DFT results

Within r²SCAN, BaMg5P4 in P-3m1 is found to have a wavenumber of the lowest-lying optical phonon at the Brillouin zone centre (negative if imaginary) of 74.93 cm⁻¹, a mean electronic dielectric constant ε∞ of 7.684 and a long-wavelength index of refraction (isotropic average) of 2.772.
CaTlO6Br in P312 (on the lattice of CaTlO6I) was studied in r²SCAN (remark: doubtful), where its mean electronic dielectric constant ε∞ equals 4.152 and its long-wavelength index of refraction (isotropic average) equals 2.038.
Within GGA-PBEsol, Mg2O3Zn in I4/mmm (-1.2% uniaxial strain along [110]) is found to have an elastic strain energy of 1.039 meV per atom and a σ_uniaxial (tensile > 0) of -2.783 GPa.
AlSr in P63/mmc was studied in MACE-MPA-0 (machine-learned potential), where its volume equals 36.7 Å^3/atom.
Within r²SCAN, As2BaHf2 in I4/mmm is found to have a volume of 26.0 Å^3/atom.
SbAlSe3 in R3m was studied in r2SCAN+rVV10, where its hole effective mass (harmonic mean over directions) equals 0.438 m_0.
Hg4Se2Te3Zn in I-4m2 was studied in PET-MAD-S 1.6 (machine-learned potential), where its volume equals 31.7 Å^3/atom.
As measured, unstrained AlCuSe2 (I-42d) has a volume of 21.54 Å³/atom (diffraction). Within r2SCAN+rVV10, AlCuSe2 in P42/m (+2.25% biaxial strain in the (001) plane) is found to have a volume of 26.0 Å^3/atom.
Hg4SSeTe2 in P-42m was studied in PBEsol+D3, where its volume equals 30.0 Å^3/atom.
AsRbZn in P63/mmc was studied in DFT-LDA, where its elastic tensor component C13 equals 11.86 GPa, its elastic tensor component C33 equals 52.58 GPa, its elastic tensor component C44 equals 17.06 GPa, its ν (Hill average) equals 0.226, its longitudinal wave velocity of the polycrystalline aggregate equals 3.966 km/s and its isotropic aggregate VS equals 2.361 km/s.
CNNbTi in P4/mmm was studied in PET-OMAD-S (machine-learned potential) (remark: without LO-TO splitting), where its highest Γ-point phonon frequency equals 608 cm⁻¹.
Within r²SCAN, As4BeGe2Mg in I-4 (on the lattice of MgBeGe2P4) is found to have a wavenumber of the lowest-lying optical phonon at the Brillouin zone centre (negative if imaginary) of 66.62 cm⁻¹.
IN3Sr in P21/m was studied in PET-MAD-S 1.6+D3(BJ) (machine-learned potential), where its bulk modulus B0 equals 35 GPa.
Within PET-MAD-S 1.6 (machine-learned potential), Ga2GeMgN4 in I-42m (remark: without LO-TO splitting) is found to have a highest Γ-point phonon frequency of 723 cm⁻¹.
Ga5InN6 in P3m1 was studied in r²SCAN (remark: without LO-TO splitting), where its highest Γ-point phonon frequency equals 736 cm⁻¹.
GeSc2Te in P63/mmc (+1.2% uniaxial strain along [11-20]) was studied in HSE, where its volume equals 23.4 Å^3/atom.
Within optPBE-vdW, SrPb2SnTe4 in P2/m is found to have a formation energy per atom of -0.74 eV atom⁻¹.
half-Heusler CoNbSb in F-43m (on the lattice of CoZnSb) was studied in HISS, where its spin polarization near the Fermi level equals 98.53 % and its highest spin magnetic moment among all atomic sites equals 0.855 μ_B.
Within r2SCAN+SOC, Ag3Al2Cu2Pt in Fmmm is found to have a formation energy per atom of -0.17 eV atom⁻¹.
Within GGA-PBEsol, Au2BaCdZn in F222 (remark: doubtful: it relaxed to a cell whose proportions differ from the given one's by over 8%) is found to have a wavenumber of the lowest-lying optical phonon at the Brillouin zone centre (negative if imaginary) of 48.70 cm⁻¹.
Within r²SCAN, SrMgZn2Ge2 in C2/m is found to have a volume of 20.8 Å^3/atom.
Au4Fr4SSe3 in Imm2 (at 1.5 GPa) was studied in TASK, where its theoretical minimum direct band gap equals 3.128 eV.
BiLu2Te in C2/m was studied in HSE, where its volume equals 28.7 Å^3/atom.
Within PET-OMat-S (machine-learned potential), Hf2Mg3Ru in P4/mmm is found to have a volume of 20.8 Å^3/atom.